formula & symmetry & case & theory & remark & result & measured \\
\hline
MgCd$_2$ZnS$_4$ & P3m1 & - & r2SCAN+rVV10 & - & computed widest gap near the Fermi level 2.007 eV; computed gap between filled and empty levels 2.007 eV & - \\
InS & - & Sb$_\text{S}$ defect in a sheet, Sb doping level: 12.5% & HSE06 & - & computed widest gap near the Fermi level 1.620 eV; net spin moment of the cell 1 μB; largest spin moment on one atom 0.259 μB & - \\
SnGeO$_4$ & Pnc2 & Ge$_\text{Sn}^{0}$ defect, 24-atom host supercell & HSE06@PBE & - & computed widest gap near the Fermi level 2.777 eV; computed gap between filled and empty levels 2.777 eV & - \\
CsCl & Cmmm & biaxially strained by -3% in the (110) plane & HSE06 & - & computed widest gap near the Fermi level 6.313 eV; computed gap between filled and empty levels 6.313 eV & unstrained CsCl (Pm-3m): band gap 8.1 eV \\
SnGe2Si3N8 & C2/m & - & HSEsol & - & computed widest gap near the Fermi level 2.448 eV; computed gap between filled and empty levels 2.448 eV & - \\
ScCdInO$_4$ & R3m & - & r2SCAN+D3(BJ)-ATM & - & computed widest gap near the Fermi level 1.750 eV; computed gap between filled and empty levels 1.750 eV & - \\
HfZrS$_4$ & P2/m & - & PBE0@PBE & - & computed widest gap near the Fermi level 2.522 eV; computed gap between filled and empty levels 2.522 eV & - \\
Ge2Si3 & R3m & - & HSE06@PBE & - & computed widest gap near the Fermi level 1.125 eV; computed gap between filled and empty levels 1.125 eV & - \\
NbFeSb & F-43m & Zr substituting for Nb, 25% Zr & PBE & doubtful: the moment doesn't fit the electron count, so bands are partly filled on this k-mesh & computed widest gap near the Fermi level 0.250 eV; computed gap between filled and empty levels 0.000 eV & undoped NbFeSb (F-43m): band gap 0.41 eV (room-temperature FTIR reflectance) \\
BN & P$\bar{6}$m2 & - & PBE & - & computed widest gap near the Fermi level 4.350 eV; computed gap between filled and empty levels 4.350 eV & optical gap 6.04 eV (deep-UV cryogenic micro-photoluminescence of the exciton) \\
MgSnO$_2$ & Pm & Sn$_\text{i}^{0}$ defect, 24-atom host supercell & LDA & - & computed widest gap near the Fermi level 0.351 eV; computed gap between filled and empty levels 0.351 eV & - \\
W$_3$MoSe$_8$ & Pmm2 & - & HSE06@PBE & - & computed widest gap near the Fermi level 1.377 eV; computed gap between filled and empty levels 1.377 eV & - \\